With DFT (PBEsol), we obtain for tetragonal PbTiO₃ a formation energy from the elements of -2.36 eV/atom. When PbTiO3 (P4mm) is measured, the formation enthalpy is -1195 kJ/mol (298 K).
Calculations on rock salt LiCl with DFT (PBE) yield a V/N of 17.1 Å^3/atom. In the lab, LiCl (Fm-3m) shows a volume of 17.00 Å³/atom (diffraction).